DFT results

Ag2SiTe3 (P2_1/c); r²SCAN; Voigt–Reuss–Hill shear modulus 13.10 GPa; VRH Young's modulus 34.39 GPa; Poisson's ratio ν_H in the Hill approximation 0.312; v_L (polycrystal) 2.861 km s⁻¹; transverse wave speed c_T in a polycrystalline solid 1.495 km s⁻¹
barium lanthanum ruthenium oxide Ba2LaRuO6 (R-3), [11-20] axis strained uniaxially by -1%; HSE (remark: not the ground state); largest single-site spin moment (m_max) 1.886 μB; elastic strain energy -0.060 meV/atom; tension-positive uniaxial stress -0.164 GPa; vs observed: unstrained Ba2LaRuO6 (P-1): ordered moment = 1.96 μB (powder, for Ru, neutron diffraction)
CuH2N (P-42_1m); rVV10; calculated electronic band gap 0.0 eV
Rb2Zn2OSe2 (C2/m), -1% uniaxial strain along [100]; DD-r2SCANH; calculated electronic band gap 4.0 eV